Simulation summary

ZrHfN2 [P4/mmm] / PBEsol / volume: 12 Å³/atom
TiNbN2 [P-6m2] / PBE / volume: 10 Å³/atom
TaNb₂C₃ [R32, #155] / PBEsol / volume: 11 Å³/atom
ordered Al₀.₅In₀.₅BN₂ [Cm, #8] / LDA / volume: 10 Å³/atom
MgCdHgO3 [Cm] / LDA / volume: 15 Å³/atom
TiSiO₄ [I4̄, #82] / LDA / volume: 20 Å³/atom
VNbO₄ [P4̄2₁m, #113] / PBE / volume: 11 Å³/atom
Co2Ag2SiGe3 [Pm] / PET-OMat-S (machine-learned potential) / volume: 16 Å³/atom
SnCdSeTe [R3m, #160] / PBE / volume: 28 Å³/atom
ordered ZrGe₀.₅Si₀.₅O₄ [Pm, #6] / SevenNet-l3i5+D3(BJ) (machine-learned potential) / volume: 11 Å³/atom
Rb₂CO₃ [P6₃/mcm, #193] / PBEsol / volume: 17 Å³/atom; vs observed: Rb2CO3 (P21/c): volume 17.97 Å³/atom (diffraction)
HfTaTi2O8 [Cmm2] / MACE-MPA-0 (machine-learned potential) / volume: 12 Å³/atom
KTlI₂ [P4/mmm, #123] / PET-OMat-S (machine-learned potential) / volume: 40 Å³/atom
LuYO3 [P2/m] / SCAN / volume: 13 Å³/atom
TiPtNiAl₃ [Amm2, #38] / EAM (force field) (remark: doubtful: it relaxed to a cell whose proportions differ from the given one's by over 8%) / volume: 15 Å³/atom
lautite (CuAsS) / PBE / volume: 20 Å³/atom; vs observed: volume 19.37 Å³/atom (diffraction)
Na₄OBr₂ [I4/mmm, #139] / PBE / volume: 23 Å³/atom; vs observed: volume 21.77 Å³/atom (diffraction)
L12 Ag₃Au [Pm3̄m, #221] / PBE / volume: 18 Å³/atom
HfGe₂N₄ [Fd3̄m, #227] / PBE / volume: 11 Å³/atom
zincblende WC / PET-OMat-S (machine-learned potential) / volume: 13 Å³/atom; vs observed: WC (P-6m2): volume 10.32 Å³/atom (diffraction)
rock-salt SrTe [Fm-3m] / MACE-MPA-0 (machine-learned potential) / volume: 38 Å³/atom
ZrTiSi2 [P21/m] / PBEsol / volume: 16 Å³/atom
SiGeN₂O [Cc, #9] / PBEsol / volume: 13 Å³/atom
Ti₂TaNi₃Ge₃ [Amm2, #38] / PET-OMat-S (machine-learned potential) / volume: 14 Å³/atom